Ti2Ge [I4/mcm], (101) surface, 11.7 Å film / HSE / electronic DOS in a window of about ±0.2 eV centered on the Fermi energy: 0.386 states/eV per atom
BaRh2Si9 [P-1], neutral hydrogen in an interstitial position, supercell size: 48 atoms / MGGAC / computed energy separation between the highest filled and lowest empty states: 0.000 eV
K2H6CoP2O8 [C2/m], neutral H vacancy (next to 1 O), 38-atom cell / GGA-PBEsol / net μ_spin per cell: 7 μ_B / max. atomic spin moment ms: 2.772 μ_B
Ba2Cu3Se2O2 [I4/mmm] / GGA-PBEsol / a-axis length: 4.024 angstrom / lattice parameter c: 19.78 angstrom / mass density: 6.795 g/cm³ / mean NN distance: 2.360 angstrom / shortest interatomic distance: 2.012 angstrom [observed: a = 4.088, c = 19.689 Å (powder neutron diffraction)]
Hf2Rh6C [Fm-3m] / r²SCAN / cell volume per atom: 14.1 Å³/atom
chalcopyrite CdSnSb2(110) surface, 4.6 Å thin film / PET-MAD-S 1.6 (machine-learned potential) / surface energy σ: 0.42 J/m2
Sr3Al2SnGe [Imm2], neutral aluminum antisite on the tin site, supercell size: 35 atoms / r²SCAN / largest host-atom relaxation distance: 0.080 angstrom
BaMg6Ga4 [P-6m2], neutral magnesium antisite on the gallium site (9-fold site), 33-atom host supercell, chemical potentials taken from the elemental phases / PET-MAD-S 1.6 (machine-learned potential) / ΔEf: 1.61 eV
TlAt(001) surface [Fm-3m], 14.0 Å thin film / r2SCAN+rVV10+SOC / surface energy σ: 0.19 J/m2
SrAg2GaSn [I4mm], neutral Sr vacancy, 25-atom cell, from the pure elements / r2SCAN+SOC (remark: doubtful: it includes the strain energy of another functional's geometry) / ΔEf: 3.57 eV
TlAsP2Se6 [P21] / r²SCAN / hole conductivity effective mass (directional harmonic mean): 1.316 m₀
KCO2H(100) surface [Cmcm], 11.7 Å thin film / GGA-PBEsol / surface energy σ: 0.26 J/m2
MgSc2Hf [P4/mmm], neutral Mg-on-Sc antisite, 48-atom cell, from the pure elements / AM05 (remark: doubtful: it includes the strain energy of another functional's geometry) / ΔEf: 0.10 eV
LuLi4Ag [P6/mmm] / r²SCAN / enthalpy of formation: 0.02 eV/atom
Cs2UBr6 [Fm-3m], substitutional tantalum impurity at the uranium site, 1 out of 4 / r²SCAN / net μ_spin per cell: 6.999 μ_B / max. atomic spin moment ms: 2.158 μ_B
BaZn2AlGa4 [Immm] / HSEsol (remark: doubtful: it includes the strain energy of another functional's geometry) / E_mix (ref. BaZn2Al5 and BaZn2Ga5, both Immm): -8.771 meV atom⁻¹